| crystal | symmetry | system | method | remark | result | lab value |
|---|---|---|---|---|---|---|
| TeSO4 | Cc, #9 | Sb atom occupying a Te lattice site (Sb_Te) | the study of a defect (r2SCAN, along one configuration coordinate) | - | width of the defect's emission band at half its height, at 300 K 0.66 eV; defect's Huang-Rhys factor 15.3 | - |
| PtBaSi2 | Pmmn, #59 | interstitial F (F_i) | revTPSS | - | binding energy of one added F atom 3.80 eV; volume that one added F atom takes up 8.1 Å³; change of the cell's net moment with one F atom added 0.00 μB | - |
| AlAu2Pd8 (112) | C2/m, #12 | - | r2SCAN | - | work function 5.12 eV | - |
| TlI-type SnS | - | interstitial Ga (Ga_i) | a hydrogen-like model (on r2SCAN+rVV10's band mass) | a hydrogen-like estimate | defect's donor level, below the conduction-band bottom 0.00 eV | - |
| Ag7Al3 | Pmmn | slab: large | r2SCAN | +2.87 eV on another face | adsorption energy of OOH by r2SCAN 2.65 eV | - |
| Re3Tl2Se6 | C2/c, #15 | As atom occupying a Se lattice site (As_Se) | the study of a defect (r2SCAN+rVV10, against HSE06's band edges) | - | defect's formation energy in mid-gap, under the growth that favours it 0.09 eV | - |
| Zr8C2O | C2/m, #12 | - | r2SCAN | - | computed band gap 0.00 eV | - |
| Nb5Be2Sb | I4/mcm | (001) surface | r2SCAN | - | adsorption energy of whole H2O in r2SCAN -0.94 eV | - |
| In3AgP2Te2 | P-4m2, #115 | - | r2SCAN | - | density 5.39 g/cm³; energy above competing phases 26 meV/atom; cohesive energy 3.02 eV/atom | - |
| Rb2Zn3S4 | Ibam | (010) surface | r2SCAN+rVV10 | - | surface energy 0.49 J/m2 | - |
| Pd6Sc5Y | P4/mmm, #123 | - | r2SCAN | - | bulk modulus 117 GPa | - |
| MoSeS | P-3m1, #164 | vanadium atom occupying a Mo lattice site | the study of a defect in HSE06 (with r2SCAN+rVV10's lattice and size correction) | - | defect's donor level by HSE06, below the conduction-band bottom 1.21 eV; defect's acceptor level by HSE06, above the valence-band top 0.29 eV; defect's deepest level by HSE06, from the nearer band edge 0.29 eV | - |
| KCr(PO4)F | Pna21 | - | r2SCAN+U | - | volume 13.3 Å³/atom | volume 13.37 Å³/atom (diffraction) |
| AlOsZr (011) | Amm2, #38 | slab: large | r2SCAN | - | adsorption energy of H by r2SCAN -0.917 eV | - |
| Ca4NCl5 | C2/m, #12 | gap: HSE06, wavelength: 589, thickness: 500 | r2SCAN with independent particles and HSE06's gap | - | spread of the onset of absorption between polarisations 0.15 eV; absorption coefficient at 589 nm 0.00 per μm; limiting solar efficiency of a film 500 nm thick 0.1 %; electronic permittivity by independent particles 3.31; Abbe number 25.2 | - |
| ZnCdSi2As4 | I-4, #82 | carriers: holes | PBEsol, with the gap widened to HSE06's | - | electronic permittivity with the gap widened to HSE06's 10.8; static permittivity with the gap widened to HSE06's 12.8 | - |